DFT results

| Compound | Space group | Theory | V/N [A^3/atom] | lab value |
|---|---|---|---|---|
| Co4 Mn1 Pt1 | Cmmm | HSE06 | 13.1 | - |
| D022 TiAl₃ | - | TM | 15.5 | - |
| SnPtS2Te2 | Imm2 | PBEsol | 25.6 | - |
| Al7 Ba2 Cd1 Ir2 | P2/m | MACE-MPA-0 (machine-learned potential) | 22.5 | - |
| AgCuSe | P63/mmc | PBEsol | 17.0 | AgCuSe (Pmmn): volume = 17.57 Å³/atom (diffraction) |
| CuGaCl4 | P-1 | SevenNet-0+D3(BJ) (machine-learned potential) | 23.8 | CuGaCl4 (P-42c): volume = 24.90 Å³/atom (288 K, diffraction) |
| FeNi9Li2 | P4/mmm | PBEsol | 10.5 | - |
| Mg2Sc2Li | I4/mmm | PBEsol | 21.7 | - |